DFT results

Q: What does DFT (PBEsol) give for Cs4HfSnCl12 [R-3m, No. 166] (+3% isotropic strain within the (10-10) plane)?
A: The average volume per atom is 31.9 Å³ per atom.

Q: What does DFT-LDA give for HfZrCl8 [P2, No. 3] (+1.5% biaxial (001) strain at constant perpendicular cell length) (remark: doubtful)?
A: The m_h* (harmonic average over directions) is 2.030 m_0.

Q: What does r2SCAN meta-GGA give for WSeTe [P-6m2, No. 187] (remark: doubtful: it includes the strain energy of another functional's geometry)?
A: The formation energy per atom is -0.28 eV per atom.

Task: estimate the DFT (PBE) result for W4FeNiP6 [C2/m, No. 12].
Answer: magnetization M 0.00 μB/atom

Q: What does DFT (PBEsol) give for NaZnP [P4/nmm] (-1.5% uniaxial strain along [001])?
A: The average volume per atom is 18.2 Å³ per atom.

Task: estimate the DFT-LDA result for TaNb3N4 [P3m1, No. 156] (under 6 GPa).
Answer: cell length a 2.923 Å, cell length c 11.11 Å, ρ 10.42 g/cm³, average nearest-neighbour interatomic distance 2.170 Å, minimum first-shell distance around Nb 2.161 Å and first-shell Nb bond distance (max.) 2.233 Å

In experiments on Au (Fm-3m), the volume is 16.96 Å³/atom (diffraction).
Task: estimate the r2SCAN meta-GGA result for gold (Au) [Im-3m, No. 229].
Answer: average volume per atom 17.7 Å³ per atom

Q: What does r2SCAN meta-GGA give for La2Au2MgSn [P3m1]?
A: The ρ is 8.472 g/cm³, the average nearest-neighbour interatomic distance is 2.930 Å, the cell length a is 4.724 Å, the cell length c is 8.263 Å and the avg. 1NN shell distance (La site) is 3.481 Å.

Q: What does DFT (PBEsol) give for Cd4ZnSe5 [I-4m2, No. 119] (-0.8% uniaxial strain parallel to [001])?
A: The electron effective mass is 0.06 m_0.

Q: What does DFT (PBEsol) give for Ag2AuSn [Pmm2] (remark: doubtful: it includes the strain energy of another functional's geometry)?
A: The formation energy per atom is -0.06 eV per atom.

Task: estimate the r2SCAN meta-GGA result for GeSi2 [Imma, No. 74] (under 6 GPa).
Answer: m_h* (harmonic average over directions) 0.199 m_0

Q: What does DFT (PBE) give for Pb3Si5 [Pmm2, No. 25] (+2% isotropic strain within the (001) plane)?
A: The electronic density of states near the Fermi level (within about 0.2 eV) is 0.211 states/eV per atom and the mean in-plane stress (negative in compression) is 1.284 GPa.

Task: estimate the r2SCAN meta-GGA result for ZnSiO3 [Ibam] (+0.75% uniaxial strain along [100]).
Answer: m_h* (harmonic average over directions) 1.604 m_0, ΔE vs. the undeformed cell 0.105 meV per atom and σ_uniaxial (tensile > 0) 0.331 GPa

Q: What does optB88-vdW give for Zn6SSe3Te2 [P3m1, No. 156] (remark: without LO-TO splitting)?
A: The highest-frequency Γ mode without LO–TO splitting is 327 cm⁻¹.

Q: What does DFT (PBEsol) give for Zn3PSb [Pmm2, No. 25] (+1.2% isotropic strain within the (001) plane)?
A: The computed VBM–CBM gap is 0.00 eV.

When FeS (P-62c) is measured, the volume is 15.09 Å³/atom (diffraction).
Q: What does DFT (PBE) give for iron monosulfide (FeS) [Pnma, No. 62]?
A: The average volume per atom is 12.0 Å³ per atom.

Q: What does DFT (PBE) give for Ge2STe [Pm, No. 6] (+0.8% isotropic strain within the (001) plane)?
A: The average volume per atom is 26.4 Å³ per atom.

Q: What does DFT (PBEsol) give for BaPbHf2O6 [P4/mmm]?
A: The K_0 is 177 GPa.

Q: What does TPSS give for CoNi3Si8 [P4/mmm] (remark: doubtful: it includes the strain energy of another functional's geometry)?
A: The formation energy per atom is -0.40 eV per atom.

Q: What does PET-MAD-S 1.6+D3(BJ) (machine-learned potential) give for Cd2ZnCl6 [C2/m, No. 12] (+1.6% isotropic strain within the (010) plane)?
A: The average volume per atom is 24.0 Å³ per atom.

Q: What does PET-OMAD-S (machine-learned potential) give for Ge3Si [P-3m1, No. 164] (+2% biaxial (11-20) strain at constant perpendicular cell length)?
A: The min. optical phonon freq. at Γ (imag. as negative) is 50.89 cm⁻¹.

Experimentally, In2O3 (Ia-3) has a formation enthalpy of -930.9 kJ/mol (298 K).
Task: estimate the MACE-MPA-0 (machine-learned potential) result for diindium trioxide (In2O3) [P-3m1, No. 164].
Answer: formation energy per atom -1.58 eV per atom

Q: What does r2SCAN meta-GGA give for dirhodium phosphide (Rh2P) [Fm-3m, No. 225]?
A: The formation energy per atom is -0.83 eV per atom.

Task: estimate the DFT (PBEsol) result for SnGe2Se3 [P-3m1, No. 164] (+3% isotropic strain within the (0001) plane).
Answer: average volume per atom 23.8 Å³ per atom

Q: What does DFT-LDA give for Ti4In2CO [P-3m1, No. 164] (remark: doubtful: it includes the strain energy of another functional's geometry)?
A: The formation energy per atom is -1.19 eV per atom.

Q: What does DFT (PBEsol) give for Ti2CuAl [Cmmm, No. 65]?
A: The average volume per atom is 14.8 Å³ per atom.

Q: What does DFT (PBE) give for double perovskite La2CrFeO6 [R-3] (-1% uniaxial strain along [0001]) (remark: not the ground state)?
A: The electronic density of states near the Fermi level (within about 0.2 eV) is 0.620 states/eV per atom, the spin polarization ratio near the Fermi energy is 12.32 %, the highest spin magnetic moment among all atomic sites is 3.834 μ_B, the ΔE vs. the undeformed cell is 0.852 meV per atom and the σ_uniaxial (tensile > 0) is -1.980 GPa.

Q: What does PET-OMAD-S (machine-learned potential) give for Au2PbPSb [Amm2, No. 38] ([010] axis strained by +3.6%, remaining dimensions unchanged)?
A: The ΔE vs. the undeformed cell is 6.467 meV per atom and the σ_uniaxial (tensile > 0) is 2.158 GPa.

Q: What does PET-OMat-S (machine-learned potential) give for Ba3SrSi8 [R32, No. 155]?
A: The Hill shear modulus is 25.57 GPa, the modulus of elasticity (Hill average) is 65.78 GPa, the c11 is 87.27 GPa, the c12 is 33.77 GPa, the c13 is 31.45 GPa and the c33 is 94.12 GPa.

Q: What does PBE+U give for Eu2Pt3Si5 [Ibam, No. 72]?
A: The magnetization M is 0.00 μB/atom.

Task: estimate the DFT (PBE) result for Ba2TiSnO6 [P4/mmm, No. 123] (-0.8% isotropic strain within the (100) plane).
Answer: cell length c 8.131 Å, ρ 6.481 g/cm³, average nearest-neighbour interatomic distance 2.181 Å, minimum first-shell distance around Ba 2.839 Å, first-shell Ba bond distance (max.) 2.946 Å and (100) out-of-plane strain 0.566 %

Experiment gives NbN (phase not stated) a formation enthalpy of -56.2 kcal/mol, or -1.22 eV/atom (298 K).
Task: estimate the SevenNet-l3i5 (machine-learned potential) result for WC-type NbN [P-6m2].
Answer: formation energy per atom -1.11 eV per atom